First-principles data

| compound | symmetry | system | experiment | functional | remark | calculated band gap [eV] |
|---|---|---|---|---|---|---|
| YLuO3 | I4/mcm, tetragonal | - | - | DFT-PBE | - | 2.1 |
| zinc-blende BP | - | under biaxial strain of -4.5% in the (111) plane | unstrained BP (F-43m): band gap = 2.1 eV | GFN1-xTB (tight binding) | - | 1.7 |
| A-La2O3 | - | - | band gap = 6.0 eV (indirect, approximate) | DFT-HSE06 | - | 5.4 |
| VCoAg | Imm2 | +3% biaxial strain in the (001) plane, other dimensions held | - | LAK | doubtful | 0.0 |
| ordered W0.5Mo0.5S2 | - | nanosheet, +0.75% uniaxial strain along the shortest lattice vector | - | DFT-PBE | - | 1.7 |
| RuFeS4 | P2/m, monoclinic | under biaxial strain of +1.5% in the (010) plane | - | DFT-HSE06 | - | 1.8 |
| Cd8SSe4Te3 | P3m1, trigonal | - | - | DFT-HSE06 | - | 0.8 |
| LaIn6 | P4/nbm, tetragonal | -1.5% [100] uniaxial strain | - | DFT-PBEsol | - | 0.0 |
| Si3Ge2Sn | P3m1, trigonal | under biaxial strain of -2.4% in the (10-10) plane | - | LAK | - | 0.0 |
| ordered CdSe0.5Te0.5 | P3m1, trigonal | (0001) in-plane biaxial strain of +3%, no out-of-plane cell relaxation | - | DFT-PBE | - | 0.2 |
| Zn4SSe2Te | P3m1, trigonal | - | - | PBE0 | - | 2.0 |
| AlB5P6 | Amm2 | - | - | PBE+D3 | - | 0.0 |
| Hf2SnS3Se3 | - | nanosheet | - | DFT-HSE06 | - | 1.4 |
| ordered Ge2.5Si0.5N4 | Pm, monoclinic | under biaxial strain of +1% in the (100) plane | - | DFT-r2SCAN | - | 2.9 |
| B1 YSe | - | under an applied pressure of 1.5 GPa | YSe (Fm-3m) at ambient pressure: band gap = 0 eV (a metal, no gap) | DFT-PBE | - | 0.0 |
| cubic AlSb | - | - | band gap = 1.6 eV | DFT-PBEsol | - | 1.1 |